First-principles data

With PBEsol, we obtain for the (11-20) face of In2CO (P-6m2, #187) (5.8 Å thick film) (remark: doubtful) a D(E) averaged from about 0.2 eV below to about 0.2 eV above E_F of 0.101 states/eV per atom.
Calculations on the (110) face of L10 NiZn (5.8 Å thick film) with PBE yield a D(E) averaged from about 0.2 eV below to about 0.2 eV above E_F of 0.513 states/eV per atom.
With r²SCAN, we obtain for the (100) surface of TiNbO4 (Imm2) (7.8 Å film) (remark: doubtful: the average over energy may be far from the value at the Fermi level itself, and can even change the other way) a D(E) averaged from about 0.2 eV below to about 0.2 eV above E_F of 0.558 states/eV per atom.
Calculations on CdI2-type FeI2 with PBE (remark: not the ground state) yield a D(E) averaged from about 0.2 eV below to about 0.2 eV above E_F of 1.028 states/eV per atom, a Fermi-surface average of v_F of 1.088 10⁵ m/s, a spin polarization ratio near the Fermi energy of -99.80 % and a maximum atom-resolved spin moment of 3.435 μ_B. Experiment gives it an ordered moment of 3.7 μB (for Fe).
Calculations on the (11-20) surface of Co2NiSi6 (P-3m1) (3.8 Å film) with PBEsol yield a D(E) averaged from about 0.2 eV below to about 0.2 eV above E_F of 0.486 states/eV per atom.
With LDA (VWN), we obtain for a two-dimensional structure of zirconium telluride (ZrTe2) (P-3m1, #164) (3 ML) a D(E) averaged from about 0.2 eV below to about 0.2 eV above E_F of 0.335 states/eV per atom.
With LDA, we obtain for a two-dimensional structure of YCBr (C2/m, #12) (layer number N = 1) a D(E) averaged from about 0.2 eV below to about 0.2 eV above E_F of 0.267 states/eV per atom.
Calculations on the (001) surface of MoAl12 (Im-3) (7.5 Å film) with PBEsol yield a D(E) averaged from about 0.2 eV below to about 0.2 eV above E_F of 0.392 states/eV per atom.
With LDA, we obtain for the (110) face of intermetallic WNi (P4/mmm, #123) (7.5 Å thick film) a D(E) averaged from about 0.2 eV below to about 0.2 eV above E_F of 0.941 states/eV per atom.
Calculations on a film, in (0001) orientation, of Ag (around 12 angstroms thick, outermost silver swapped out for gold) with PBEsol yield a D(E) averaged from about 0.2 eV below to about 0.2 eV above E_F of 0.298 states/eV per atom.
Calculations on a film, in (111) orientation, of intermetallic LiAl3 (around 12 angstroms thick, outermost aluminum swapped out for gallium) with PBE+D3 (remark: doubtful) yield a D(E) averaged from about 0.2 eV below to about 0.2 eV above E_F of 0.356 states/eV per atom.
With LDA, we obtain for the (11-20) face of cobalt silicide (CoSi2) (P-3m1, #164) (7.0 Å thick film) a D(E) averaged from about 0.2 eV below to about 0.2 eV above E_F of 0.764 states/eV per atom.
Calculations on orthorhombic PtSi (Pnma, #62) with PW91 yield a D(E) averaged from about 0.2 eV below to about 0.2 eV above E_F of 0.232 states/eV per atom.
Calculations on the (001) surface of Mo (Im-3m) (7.8 Å film) with PBEsol yield a D(E) averaged from about 0.2 eV below to about 0.2 eV above E_F of 1.366 states/eV per atom.
With optB86b-vdW, we obtain for the (001) face of intermetallic Ni3Ga2Sn2 (C2/m, #12) (14.7 Å thick film) a D(E) averaged from about 0.2 eV below to about 0.2 eV above E_F of 0.400 states/eV per atom.
With PBE, we obtain for the (111) face of intermetallic LaIn3 (Pm-3m, #221) (8.2 Å thick film) a D(E) averaged from about 0.2 eV below to about 0.2 eV above E_F of 0.890 states/eV per atom.